crystal; space group; case; method; remark; result; expt.
Cu3Mg(OH)6Cl2; P-3m1; -; B3LYP; -; calculated least direct gap 3.72 eV; -
B-type samarium oxide; -; geometry optimized with r2SCAN; HSE; 4f levels left out; calculated band gap 5.3 eV; Sm2O3 (B-form, C2/m): optical gap 5.04 eV (film, 298 K, UV absorption edge)
cubic perovskite rubidium cobalt fluoride; -; -; BLYP; -; spin moment of Co 2.52 μB; RbCoF3 (phase not stated): ordered moment 3 μB (for Co, 4.2 K)
NaBa2Cu3S5; C2/m; -; r²SCANh; -; volume 21 Å³ per atom; volume 21.12 Å³/atom (150 K, diffraction)
tetragonal bismuth oxychloride; -; using the r2SCAN-rVV10 relaxed structure; B3LYP; it relaxed far from the starting structure; calculated band gap 4.0 eV; band gap 3.2 eV (indirect)
cubic cobalt(II,III) oxide (Co3O4); Fd-3m, #227; -; PBE0; -; formation energy -1.5 eV per atom; formation enthalpy -891 kJ/mol (298 K)
aragonite calcium carbonate; -; -; B3LYP; -; formation energy -2.4 eV per atom; formation enthalpy -1207.1 kJ/mol (aragonite)
perovskite neodymium scandate; -; -; B3LYP; -; electronic permittivity 4.23; -
orthorhombic Y211 (BaY2CuO5); Pnma, #62; -; r²SCAN0; -; spin moment of Cu 0.75 μB; ordered moment 0.55 μB (orthorhombic Pnma, for Cu, neutron diffraction)
skutterudite cobalt triantimonide; -; geometry optimized with r2SCAN; HSE; -; calculated least direct gap 0.79 eV; band gap 0.04 eV (skutterudite, p-type, low-temperature quantum oscillations, Shubnikov-de Haas)
WOCl4; I4; -; optB88-vdW; without LO-TO splitting; highest zone-center phonon frequency 770 cm⁻¹; -
cubic strontium fluoride; Fm-3m, #225; -; GGA-PBE; -; volume 17 Å³ per atom; volume 16.26 Å³/atom (diffraction)
monoclinic V2NaO4; C2/c, #15; -; r²SCAN; -; formation energy -2.5 eV per atom; -
α-titanium silicon carbide; -; -; GGA-PBEsol; -; net magnetic moment 0.0 μB per atom; -
CrBr3; R-3; -; r²SCAN; -; "lattice constant a 6.387 Å; lattice constant c 19.162 Å"; a = 6.302, c = 18.332 Å (rhombohedral BiI3 type, 300 K, hexagonal setting, powder diffraction)
monoclinic germanium phosphide; -; -; HSE; it relaxed far from the starting structure; formation energy 0.0 eV per atom; formation enthalpy -21 kJ/mol, or -0.109 eV/atom (298.15 K)
CaC2-type barium carbide; -; -; HSE06+D3; -; "lattice constant a 4.315 Å; lattice constant c 7.160 Å"; a = 4.39, c = 7.05 Å
hexagonal RbScSe2O6; P63mc, #186; -; MS2; -; "lattice constant a 5.619 Å; lattice constant c 12.393 Å"; a = 5.593, c = 12.233 Å (298 K, diffraction)
C40 tantalum disilicide; P6422, #181; -; BEEF-vdW; -; volume 15 Å³ per atom; volume 14.47 Å³/atom (diffraction)
pyrite-type ruthenium disulfide; -; geometry optimized with r2SCAN; B3LYP; -; calculated band gap 2.1 eV; band gap 1.22 eV (single crystal, optical absorption)
rhombohedral PtTe; R-3m, #166; -; HSEsol; -; Debye temperature 189 K; -
cubic perovskite potassium manganese fluoride; Pm-3m, #221; -; GGA-PBEsol; -; spin moment of Mn 4.06 μB; ordered moment 5.1 μB (perovskite, for Mn, neutron diffraction)
orthorhombic Ca10Ge16B6O51; Pba2, #32; -; optB86b-vdW; -; formation energy -2.4 eV per atom; -
hcp Zn; P63/mmc; -; B3LYP; -; "lattice constant a 2.643 Å; lattice constant c 5.584 Å"; a = 2.66 Å (hex)